DFT-PBEsol gives ZnO (-0.8% biaxial strain parallel to (0001)) a cell parameter a of 3.206 Å, a unit-cell edge length c of 5.258 Å, a density ρ of 5.776 g/cm3, an avg. NN distance r_NN of 1.964 Å, a minimum distance from O to its nearest neighbors of 1.964 Å and a longest O bond length in the first coordination shell of 1.970 Å. In experiments on unstrained ZnO (P63mc), the density is 5.6 g/cm³ (pigment). In experiments on unstrained ZnO (wurtzite, P63mc), a = 3.249, c = 5.205 Å (synthetic).
DFT-PBEsol gives B6P (R-3m, No. 166) (+1.2% biaxial strain parallel to (0001)) a cell parameter a of 6.041 Å, a unit-cell edge length c of 11.73 Å, a density ρ of 2.575 g/cm3, an avg. NN distance r_NN of 1.773 Å, a minimum distance from B to its nearest neighbors of 1.740 Å and a longest B bond length in the first coordination shell of 1.933 Å. Experimentally, unstrained B6P (R-3m) has a density of 2.6 g/cm³ (crystal or theoretical maximum density). Experimentally, unstrained B6P (rhombohedral, R-3m) has a = 5.992, c = 11.861 Å (ceramic, hexagonal setting, powder X-ray diffraction).
DFT-PBEsol gives BaMg2Sb2 (P-3m1, No. 164) (-0.8% biaxial strain parallel to (0001)) a cell parameter a of 4.724 Å, a unit-cell edge length c of 8.102 Å, a density ρ of 4.555 g/cm3, an avg. NN distance r_NN of 2.992 Å, a minimum distance from Sb to its nearest neighbors of 2.873 Å and a longest Sb bond length in the first coordination shell of 2.904 Å. Measurements on unstrained BaMg2Sb2 (Al2CaSi2 type, P-3m1) find a = 4.77, c = 8.1 Å (X-ray diffraction) and a density of 4.47 g/cm³ (X-ray density).
DFT-PBEsol predicts that rock-salt TiC (Fm-3m) has a cell parameter a of 4.295 Å, a density ρ of 5.021 g/cm3, an avg. NN distance r_NN of 2.147 Å and an average bond length from Ti to its 6 closest atoms of 2.147 Å. When it is measured, a = 4.329 Å (fcc) and the density is 4.92 g/cm³ (face centered cubic).
DFT-PBEsol gives TiCu2Al (P4mm, No. 99) a cell parameter a of 2.919 Å, a unit-cell edge length c of 6.289 Å, a density ρ of 6.259 g/cm3 and an avg. NN distance r_NN of 2.525 Å.
DFT-PBEsol predicts that antifluorite Rb2Se (Fm-3m) (at 2 GPa) has a cell parameter a of 7.680 Å, a density ρ of 3.664 g/cm3, an avg. NN distance r_NN of 3.326 Å, a minimum distance from Rb to its nearest neighbors of 3.326 Å, a longest Rb bond length in the first coordination shell of 3.326 Å and a volumetric change of -9.777 %. Experimentally, Rb2Se (Fm-3m) at ambient pressure has a density of 3.22 g/cm³. Experimentally, Rb2Se (cubic, Fm-3m) at ambient pressure has a = 8.01 Å.
DFT-PBEsol predicts that sudburyite (PdSb) (P6_3/mmc, No. 194) has a cell parameter a of 4.088 Å, a unit-cell edge length c of 5.574 Å, a density ρ of 9.396 g/cm3, an avg. NN distance r_NN of 2.741 Å, a minimum distance from Sb to its nearest neighbors of 2.741 Å and a longest Sb bond length in the first coordination shell of 2.741 Å. In the lab, it shows a = 4.083, c = 5.602 Å (sudburyite) and a density of 9.41 g/cm³ (sudburyite, X-ray density).
DFT-PBEsol predicts that normal spinel MgAl2O4 has a cell parameter a of 8.105 Å, a density ρ of 3.549 g/cm3, an avg. NN distance r_NN of 1.926 Å, a minimum distance from O to its nearest neighbors of 1.923 Å and a longest O bond length in the first coordination shell of 1.944 Å. Measurements on MgAl2O4 (Fd-3m) find a = 8.102 Å (spinel) and a density of 3.6 g/cm³.